DFT results

At the PBE level, the (110) surface of B2 TiCo (Pm-3m) (6.3 Å film) shows a density of states within about 0.2 eV of the Fermi level of 0.747 states/eV per atom, a spin polarisation near the Fermi level of 3.20 % and a largest spin moment on one atom of 0.435 μB.
At the PET-MAD-S 1.6 (machine-learned potential) level, niobium titanium carbide (NbTi3C4) (R-3m) shows an elastic constant C44 of 190.7 GPa and a Poisson's ratio (Hill average) of 0.211.
At the LDA level, Br3ClCuMg (Cm) shows a net moment of 0.00 μB per atom.
According to LDA, Al2GaNP2 (100) (Imm2) (5.4 Å thick) (remark: doubtful: it includes the strain energy of another functional's geometry) has a surface energy of 1.25 J/m².
According to PBE, CNNbZr (110) (P4/mmm) (9.0 Å thick) (remark: doubtful: it includes the strain energy of another functional's geometry) has a surface energy of 1.35 J/m².
At the PBEsol level, the (100) surface of CdMnS2 (Pmn21) (8.2 Å film) (remark: doubtful: it includes the strain energy of another functional's geometry) shows a surface energy of 0.51 J/m².
According to PBEsol+D3, B1 zinc oxide has a volume of 9.5 Å³ per atom. When ZnO (P63mc) is measured, the volume is 11.90 Å³/atom (298 K, diffraction).
At the r2SCAN+rVV10 level, Ti replacing Sc in BiGeScTe4 (R3m) (sublattice concentration 1/4) shows a lattice constant a of 4.223 Å, a lattice constant c of 41.25 Å, a mean distance from the doped site to its 6 nearest neighbours of 2.890 Å and a change in volume per atom of -1.039 %.
At the PBE level, a neutral Mg-on-Zn antisite in MgZnO2 (R-3m) (28-atom cell, from the pure elements) (remark: doubtful: it includes the strain energy of another functional's geometry) shows a defect formation energy of -2.75 eV.
According to PBEsol, aluminum gallium antimonide (AlGaSb2) (P-4m2) has a bulk modulus of 54 GPa.
According to LDA, Cd4S3Te (Pmm2) has a volume of 26.4 Å³ per atom.
According to LDA, the (111) surface of K2S (Fm-3m) (4.2 Å film) has a mean distance to the nearest neighbour of 3.109 Å, a distance between the film's outermost nuclei of 2.092 Å and a shortest distance between two atoms of 3.109 Å.
According to HSE06@PBE, a nanosheet of molybdenum tungsten sulfide (MoWS4) has an ionization potential of 5.96 eV.
At the r2SCAN+rVV10 level, N replacing Ge in C3GeSi4 (P-43m) (sublattice concentration 1/4) (remark: doubtful: it includes the strain energy of another functional's geometry) shows a substitution energy of -4.87 eV.
According to PBEsol, T′-phase lanthanum cuprate (100) (4.0 Å thick) has a density of states within about 0.2 eV of the Fermi level of 0.211 states/eV per atom.
At the LAK level, FeSi-type AlPt (remark: doubtful) shows a density of states within about 0.4 eV of the Fermi level of 0.151 states/eV per atom.
At the PBE level, W3Mo2 intermetallic (I4/mmm) (remark: doubtful) shows a density of states within about 0.4 eV of the Fermi level of 0.522 states/eV per atom.
At the PW91 level, delta′-dititanium nitride (001) (8.8 Å thick) shows a density of states at the Fermi level of 0.497 states/eV per atom.
At the rVV10 level, a nanosheet of chromium silicon telluride (R-3) (1-layer slab) shows a cleavage energy of 0.37 J/m².
According to LDA, a neutral O interstitial defect in SrPd5 intermetallic (P6/mmm) (supercell size: 36 atoms, chemical potential limit: Pd-rich) has a defect formation energy of -1.03 eV.
According to PBE+D3(BJ), Hf2S4Se2Zr (C2/m) has a lowest optical phonon at the zone centre (negative if imaginary) of 56.16 cm⁻¹.
At the PBEsol level, a neutral vacant Si site (site 1 of 5) in tin silicide (SnSi5) (P21/m) (supercell size: 24 atoms, chemical potential limit: Sn-rich) shows a defect formation energy of 2.14 eV.
According to r2SCAN, As3SeZr2 (P4mm) has a density of states within about 0.4 eV of the Fermi level of 0.209 states/eV per atom.
At the WC level, Pb replacing Sr in cubic strontium titanate (sublattice concentration 1/7) (remark: doubtful: it includes the strain energy of another functional's geometry) shows a substitution energy of 4.67 eV.